DFT results

Compound, Symmetry, System, Theory, Remark, Result, expt.
ordered Cd0.5Hg0.5O, #194, -, MS2, -, cell volume per atom 16.6 Å³ per atom, Cd0.5Hg0.5O (C2/m): volume 15.04 Å³/atom (diffraction)
ZnCuAgGeTe4, #82, -, r2SCAN+SOC, -, computed bandgap energy 0.00 eV, -
ordered Mg0.5Hg0.5GeAs2, #82, "uniaxial strain ∥ [001]: +2.4%, transverse dimensions constant", PET-OMAD-S (machine-learned potential), without LO-TO splitting, top zone-centre optical mode 277 cm⁻¹, -
ordered GeS0.5Se1.5, #8, -2.4% (001) biaxial strain, GW (G₀W₀@r2SCAN), -, computed bandgap energy 2.57 eV, -
Ga2Sr3O6, #139, -, DFT (r2SCAN), -, computed bandgap energy 1.78 eV, -
ordered Ga0.75Al0.25P0.25As0.75, #25, uniaxial strain ∥ [010]: +0.75%, PBEsol+D3, -, "computed direct gap Eg,dir 1.003 eV", -
AlW5, #123, -, DFT (PBEsol), without LO-TO splitting, top zone-centre optical mode 314 cm⁻¹, -
L12 Ru3Nb, #221, uniaxial strain ∥ [001]: +2%, DFT (r2SCAN), -, minimum optical phonon frequency ω_min at the Γ point (imaginary modes negative) 129.9 cm⁻¹, -
Ag2HgSnS4, I-42m, -, hybrid DFT (HSE06), -, formation energy per atom -0.31 eV per atom, -
GaTiZr2, #123, constrained to the Zr2TiSn lattice, hybrid DFT (HSE06), doubtful, ⟨vF⟩ 3.209 10⁵ m/s, -
CaMgGe3, Pmn21, -, PET-MAD-S 1.6 (machine-learned potential), without LO-TO splitting, top zone-centre optical mode 317 cm⁻¹, -
ordered InP0.4As0.4Sb0.2, #8, -, r2SCAN+D3(BJ)-ATM, doubtful: the gap is so narrow that the bands may be inverted, mh* (harmonic average over directions) 0.059 m₀, -
Al2Ag2SO3, #7, -, DFT (PBEsol), -, electron effective mass 0.26 m₀, -
Ga3CuAs2Te2, #115, -0.5% (110) biaxial strain, PET-OMat-S+D3(BJ) (machine-learned potential), -, minimum optical phonon frequency ω_min at the Γ point (imaginary modes negative) 46.74 cm⁻¹, -
B2NP, #160, +3% (10-10) biaxial strain, DFT (r2SCAN), -, cell volume per atom 9.2 Å³ per atom, -
SrN3Br, #11, constrained to the SrN3Cl lattice, hybrid DFT (HSE06), -, "computed direct gap Eg,dir 5.073 eV", -